Computed values

| crystal | space group | system | functional | remark | result | measured |
|---|---|---|---|---|---|---|
| indium metal (In) | R-3m | - | DFT-PBEsol | - | near-Fermi-level density of states (DOS, window half-width ≈ 0.4 eV) 0.429 states/eV per atom; maximum phonon frequency at Γ (simulation cell) 137.2 cm⁻¹ | - |
| In3P2Sb | I-4m2 | - | MACE-MPA-0 (machine-learned potential) | - | B0 56 GPa | - |
| TaSi5C6 | P3m1 | -2.4% equibiaxial strain in (11-20) | GFN1-xTB (tight binding) | - | near-Fermi-level density of states (DOS, window half-width ≈ 0.4 eV) 0.217 states/eV per atom; strain energy 16.99 meV/atom; average in-plane stress (tensile positive) -9.949 GPa | - |
| V4ZrHfN6 | C2/m | - | PET-OMat-S (machine-learned potential) | without LO-TO splitting | maximum zone-center phonon frequency (no LO-TO splitting) 640 cm⁻¹ | - |
| niobium monophosphide (NbP) | I4_1md | - | DFT-PBEsol | without LO-TO splitting | maximum zone-center phonon frequency (no LO-TO splitting) 392 cm⁻¹ | highest zone-centre phonon = 389.2 cm⁻¹ (non-centrosymmetric body-centred tetragonal (NbAs type), single crystal, 300 K, polarized micro-Raman) |
| NbWMo2S8 | P3m1 | +2% biaxial strain in the (0001) plane | PBE+D3(BJ) | doubtful | near-Fermi-level density of states (DOS, window half-width ≈ 0.4 eV) 0.190 states/eV per atom | - |
| AlScSi2O7 | C2 | - | DFT-PBE | - | VRH shear modulus G 75.21 GPa; Hill Young's modulus EH 196.0 GPa; Poisson's ratio from the Hill-averaged bulk and shear moduli 0.303; polycrystalline longitudinal sound velocity 8.874 km s⁻¹; polycrystalline transverse sound velocity 4.719 km s⁻¹ | - |
| SnNi3PbS2 | R-3m | (0001) biaxial strain, ε∥ = +2.4%, ε⊥ = 0 | DFT-PBE | - | theoretical E_gap 0.00 eV | - |
| Be2Sc | Fd-3m | at 9 GPa | DFT-PBE | - | cell volume per atom 11.8 Å³/atom | - |
| ZnHg2Te3 | I-4m2 | - | PET-OMat-S+D3(BJ) (machine-learned potential) | - | VRH shear modulus G 14.81 GPa; Hill Young's modulus EH 39.76 GPa; elastic stiffness constant C11 66.47 GPa; elastic stiffness constant C12 22.53 GPa; elastic stiffness constant C13 36.70 GPa; elastic stiffness constant C33 53.14 GPa | - |
| P2TeO8 | Pnnm | +4.5% biaxial strain in the (001) plane, other dimensions held | DFT-PBE | - | theoretical E_gap 0.00 eV | - |
| Fe6NbGe6 | P6/mmm | ferromagnetic | DFT-PBE | - | net magnetic moment μ 0.92 μB per atom | - |
| CdTeMoO6 | P-42_1m | -1.2% equibiaxial strain in (001) | PBE+D3(BJ) | - | static εr 21.1 | - |
| TiZrGe2 | Pmmn | - | DFT-PBEsol | - | near-Fermi-level density of states (DOS, window half-width ≈ 0.2 eV) 0.402 states/eV per atom | - |
| Ni6Pt7Co | C2/m | - | DFT (LDA) | doubtful | net magnetic moment μ 0.47 μB per atom | - |
| Ru6NbTa | P4/mmm | +1.6% equibiaxial strain in (001) | DFT (LDA) | - | cell volume per atom 14.1 Å³/atom | - |
| κ-AlCo3C | Pm-3m | - | MACE-MPA-0 (machine-learned potential) | - | B0 217 GPa | - |
| Sn8AuAg | C222 | - | PET-OMat-S (machine-learned potential) | - | formation enthalpy -0.03 eV atom⁻¹ | - |
| ReWS3Se | P3m1 | - | DFT (LDA) | - | net magnetic moment μ 0.07 μB per atom | - |
| SbVSe2Te2 | P2/m | +2% biaxial strain in the (100) plane, other dimensions held | DFT-PBEsol | doubtful | strain energy 7.554 meV/atom | - |
| MoSe2 | Pa-3 | at 1.5 GPa | rev-vdW-DF2 | - | net magnetic moment μ 0.62 μB per atom | - |
| PbSn2S3 | P-3m1 | - | mBJ | - | theoretical E_gap 0.41 eV | - |
| MnSmBaO4 | Aem2 | - | PBE+U | - | cell volume per atom 14.5 Å³/atom | - |
| Ga6N5P | Cm | - | PET-MAD-S 1.6 (machine-learned potential) | - | B0 160 GPa | - |
| Ru5Rh | Pmm2 | - | MACE-MPA-0 (machine-learned potential) | - | cell volume per atom 13.9 Å³/atom | - |
| Cd4S3Se | Pmm2 | (001) biaxial strain, ε∥ = +1.6%, ε⊥ = 0 | Stillinger-Weber (force field) | without LO-TO splitting | maximum zone-center phonon frequency (no LO-TO splitting) 367 cm⁻¹ | - |
| Ge3Si | R3m | -2.25% biaxial strain in the (0001) plane | GFN1-xTB (tight binding) | - | cell volume per atom 23.0 Å³/atom | - |
| Ni2LaSi | R-3m | applied [0001]–[11-20] shear of +1.12% | CHGNet 0.3.0 (machine-learned potential) | - | strain energy 0.049 meV/atom; shear stress σs 0.090 GPa | - |
| defect chalcopyrite In2HgTe4 | - | - | HSE06@PBE | - | theoretical E_gap 1.16 eV | band gap = 0.86 eV (defect chalcopyrite (uncertain), 298 K) |
| Fe4MnW | P6_3mc | - | SevenNet-0 (machine-learned potential) | - | B0 191 GPa | - |
| In2B2N3P | P3m1 | - | r2SCAN+D3(BJ) | - | mass per unit volume 5.115 g/cm^3; mean nearest-neighbor separation 1.996 angstrom; a 2.703 angstrom; cell parameter along the c axis 16.64 angstrom; mean radius of the first coordination shell around the indium site 2.690 angstrom | - |
| SnLa2CaO6 | R-3 | - | hybrid DFT (HSE06) | - | theoretical E_gap 5.45 eV | - |